Simulation summary

With DFT (PBE), we obtain for VTa$_3$O$_{10}$ (space group Pm) a mean atomic volume of 13.7 Å^3/atom. In the lab, unstrained BAs (F-43m) shows a volume of 13.63 Å³/atom (diffraction). With SCAN, we obtain for c-boron monoarsenide ((001) plane strained biaxially by +1%) a mean atomic volume of 13.8 Å^3/atom. Calculations on NiPtCo$_2$Fe$_2$ (space group P4mm) (under biaxial strain of +3.6% in the (001) plane, other dimensions fixed) with SevenNet-0 (machine-learned potential) yield a strain-induced change in total energy of 35.95 meV per atom and a mean biaxial stress (tension positive) of 12.94 GPa. With PBE+D3(BJ), we obtain for MoNbSe$_2$S$_2$ (space group P3m1) (P3m1 ordering, 20% unlike pairs) a density of states N(E) averaged over approximately E$_F$ ± 0.4 eV of 0.403 states/eV per atom and a total energy minus that of the P3m1 configuration in which 40% of pairs are unlike of -7.594 meV per atom. With revTPSS, we obtain for SnPbSTe (space group P4/mmm) a calculated band-gap energy of 0.00 eV. In the lab, unstrained In2S3 (P-3m1) shows a = 3.8, c = 9.04 Å. In the lab, unstrained In2S3 (γ, layered, P-3m1) shows a density of 4.8 g/cm³ (stabilised with Sb). Calculations on γ-In2S3 (space group P-3m1) (+1% biaxial strain in the (0001) plane) with PBE+D3(BJ) yield a unit-cell parameter a of 3.846 angstrom, a unit-cell parameter c of 8.881 angstrom, a D$_{calc}$ of 4.756 g cm⁻³, an average distance from each atom to its closest neighbor of 2.591 angstrom, a distance from sulfur to the closest atom in its first coordination shell of 2.529 angstrom and a longest S bond length in the first coordination shell of 2.841 angstrom. When unstrained CoCl2 (R-3m) is measured, the volume is 21.09 Å³/atom (diffraction). Calculations on CdCl2-type cobalt dichloride (+1.6% [11$\bar{2}$0] uniaxial strain) with rVV10 yield a mean atomic volume of 20.9 Å^3/atom. As measured, SnTe (Fm-3m) has a band gap of 0.18 eV (NaCl type, 300 K). With r2SCAN0, we obtain for rock-salt tin monotelluride (space group Fm$\bar{3}$m) a calculated min. direct gap of 0.922 eV. Calculations on Al$_4$AuPd (space group R$\bar{3}$m) (10 GPa) with DFT (PBE) yield a volumetric strain of -7.510 %. Calculations on CdRbSb (space group P4/nmm) ((001) plane strained biaxially by +1.2%) with DFT (r2SCAN) yield a mean atomic volume of 35.0 Å^3/atom. With hybrid DFT (HSE06), we obtain for TiGe (space group F-43m) (remark: doubtful: the step to a band edge, which was taken from another method's bands, may not hold here) a calculated band-gap energy of 0.72 eV. With DFT (PBEsol), we obtain for β′-RuNb (+1% [110] uniaxial strain) an average transverse strain of -0.385 %.